In3GaP4 (P3m1) | SCAN (remark: doubtful: it includes the strain energy of another functional's geometry) | formation energy per atom -0.33 eV per atom
YFeO3 (P63/mmc), +3% biaxial strain in the (0001) plane | MACE-MPA-0 (machine-learned potential) (remark: not the ground state) | mean atomic volume 13.5 Å³/atom [lab value: unstrained YFeO3 (Pnma): volume = 11.19 Å³/atom (diffraction)]
HfTiN2 (Pmmn), -1.5% biaxial strain in the (001) plane | WC | DOS within ~0.2 eV of E$_{F}$ 0.358 states/eV per atom
BaFe$_{2}$TiO$_{6}$ (R3) | rigid-ion Morse (force field) | mean atomic volume 11.9 Å³/atom